First-principles data

At the WC level, rock-salt CsCl (Fm-3m) shows a V/N of 41.2 A^3/atom. Experiment gives CsCl (Fm-3m) a volume of 43.24 Å³/atom (diffraction).

According to DFT-r2SCAN, orthorhombic Ga2In2B2AsSb5 (Pmm2) (under an applied pressure of 3 GPa) has a longest Ga–neighbour distance in the first coordination sphere of 2.596 Å and a ΔV/V0 of -4.265 %.

At the DFT-r2SCAN level, hexagonal ordered Hf0.5Zr0.5 (P-6m2) ((0001) in-plane biaxial strain of +2%) shows a density of electronic states g(E) within roughly 0.2 eV on either side of the Fermi level of 0.759 states/eV per atom, a mean carrier speed at the Fermi energy of 3.896 10⁵ m/s, a strain energy of 10.91 meV atom⁻¹ and a mean in-plane stress (negative in compression) of 3.828 GPa.

According to optB86b-vdW, tetragonal MoFeIr2 (P4/mmm) (ε_[001] = +1.2%, uniaxial) has a density of electronic states g(E) within roughly 0.2 eV on either side of the Fermi level of 0.756 states/eV per atom, a mean carrier speed at the Fermi energy of 3.984 10⁵ m/s, a strain energy of 2.436 meV atom⁻¹ and a uniaxial tensile stress (negative in compression) of 4.867 GPa.